DFT results

formula; symmetry; system; measured; theory; remark; volume [Å³ per atom]
iron nickel boride FeNiB2; #31; -1.5% uniaxial strain along [100]; -; GGA-PBE; -; 7.9
Sn3GeSi2N8; #44; -; -; GGA-PBEsol; -; 11.0
cubic perovskite PbSnO3; #221; -; PbSnO3 (Fd-3m): volume 15.39 Å³/atom (diffraction); CHGNet 0.3.0 (machine-learned potential); -; 14.1
Sr2GaTaO6; I4/m; -1% biaxial strain in the (001) plane; unstrained Sr2GaTaO6 (I4/m): volume 12.27 Å³/atom (298 K, diffraction); GGA-PBE; -; 12.5
potassium tantalum sulfide KTaS3; #160; -; -; PET-OMAD-S (machine-learned potential); doubtful; 22.2
CdAl2Se2Te2; P1; -; -; PET-OMAD-S (machine-learned potential); -; 28.3
cobalt nickel silicide CoNi2Si6; #164; -1.2% uniaxial strain along [0001]; -; SevenNet-0 (machine-learned potential); -; 13.2
tin bismuth telluride SnBi4Te7; #164; -; -; rev-vdW-DF2; -; 34.3
Au-Cu-Sn compound AuCuSn2; #156; -2.4% biaxial strain in the (0001) plane; -; CHGNet 0.3.0 (machine-learned potential); -; 21.2
Cu-Zn compound Cu5Zn; #164; -1.2% biaxial strain in the (11-20) plane; -; GGA-PBEsol; -; 11.6
chromium oxide Cr2O3; #167; -; volume 9.64 Å³/atom (diffraction); CHGNet 0.3.0 (machine-learned potential); -; 10.3
ordered Ge0.2Sn0.8C; #160; -; -; GGA-PBEsol; -; 15.6